Computed values

1. TiZr2Ba3O9 [P-3m1, trigonal], Rb-for-Ba substitution (site 2 of 2), 1 in 9: PBEsol maximum local spin moment 0.047 μ_B
2. NaKCs6S4 [I-42m, tetragonal]: PET-MAD-S 1.6 (machine-learned potential) frequency of the highest optical mode at Γ in the computed cell 179.1 cm-1
3. CsCl-type LaAg [Pm-3m]: r²SCAN unit-cell parameter a 3.815 angstrom [observed: a = 3.814 Å (CsCl type, polycrystal, 298 K, X-ray diffraction)]
4. Ga4PdSc5 [P4/mmm, tetragonal], (110) facet, 4.7 Å film: PBEsol work function φ 3.65 eV
5. ordered HfS1.5Te0.5 [Pm, monoclinic], 2D slab, 2 layers: rVV10 average DOS within approximately ±0.2 eV of the Fermi level 0.091 states/eV per atom
6. atokite (SnPd3), Ta-for-Pd substitution, 1 in 24: r²SCAN unit-cell parameter a 4.013 angstrom, mean distance between the dopant and its 12 nearest neighbours 2.836 angstrom, volume change per atom 0.819 %
7. CuMgSb [Cmc21, orthorhombic], Se-for-Sb substitution, 1 in 8: HSE06 substitutional energy -0.06 eV
8. NaO3 [Imm2, orthorhombic], (010) facet, 13.5 Å film: PBEsol surface energy σ 0.50 J m-2
9. Ga3Y5Ge [Cm, monoclinic]: HSE06 volume 24.7 Å^3/atom
10. Ga2NbZr3C2 [P3m1, trigonal], neutral C-site vacancy (next to 6 Zr), 32-atom cell: OFR2 average DOS within approximately ±0.4 eV of the Fermi level 0.435 states/eV per atom
11. Rb2NaRuF6 [Fm-3m], (110) surface, 6.0 Å film: PBEsol electron affinity 3.56 eV
12. Cu2CaO3 [Pmmn, orthorhombic], Cl-for-O substitution (4-fold site), 1 in 24: TASK average DOS within approximately ±0.4 eV of the Fermi level 0.262 states/eV per atom
13. TaCuZn2, (110) film, about 8 Å thick: r²SCAN computed E_gap 0.00 eV
14. K2H2AlOF5 [Cmcm, orthorhombic], Co-for-Al substitution, 1 in 4: PBEsol substitutional energy 7.47 eV
15. columbite TiO2, La-for-Ti substitution, 1 in 8: mTASK computed largest spacing between adjacent energy levels near the Fermi level 2.704 eV, computed gap between the highest occupied and lowest unoccupied levels 0.306 eV [observed: TiO2 (Pbcn): band gap = 3.18 eV (powder, nanostructure, valence-loss EELS and UV-VIS diffuse reflectance)]
16. RhLa4 [I41/amd, tetragonal]: r²SCAN unit-cell parameter a 8.887 angstrom, c lattice constant 8.774 angstrom
17. SnZrTe2S2, 2D slab: LDA (remark: doubtful: it includes the strain energy of another functional's geometry) E_mix (reference: ZrSnTe4 and ZrSnS4 sheets of the same type) 41.14 meV per atom
18. W2Si [I4/mcm, tetragonal], Sn-for-Si substitution, 1 in 8: r²SCAN average DOS within approximately ±0.4 eV of the Fermi level 0.551 states/eV per atom
19. ZnIrBa2O6 [Fm-3m, cubic], Cl-for-O substitution, 1 in 18: r2SCAN+D3(BJ)-ATM (remark: not the ground state; doubtful: it includes the strain energy of another functional's geometry) substitutional energy 1.80 eV
20. ZnBe3Te4 [P-43m, cubic], Au-for-Be substitution, 1 in 12: r²SCAN unit-cell parameter a 5.806 angstrom, mean distance between the dopant and its 4 nearest neighbours 2.692 angstrom, volume change per atom 1.607 %
21. GaCu2Ni3 [Cmmm, orthorhombic], neutral Ga antisite on the Cu site, 36-atom cell, from the pure elements: MACE-MPA-0 (machine-learned potential) energy of formation -0.96 eV
22. Ag2Cr2O7 [C2/m], Ca substituting for Ag, 1 in 6: r²SCAN M_tot per cell 1 μ_B, maximum local spin moment 0.253 μ_B
23. Pd2RuTa [P4/mmm, tetragonal], Fe-for-Ru substitution, 1 in 8: r²SCAN average DOS within approximately ±0.4 eV of the Fermi level 0.539 states/eV per atom, spin polarization around the Fermi energy -14.24 %, M_tot per cell 3.826 μ_B, maximum local spin moment 3.050 μ_B
24. V5B2P [I4/mcm, tetragonal], neutral interstitial H, 32-atom cell, from the pure elements: HSE06 (remark: doubtful: it includes the strain energy of another functional's geometry) energy of formation -0.47 eV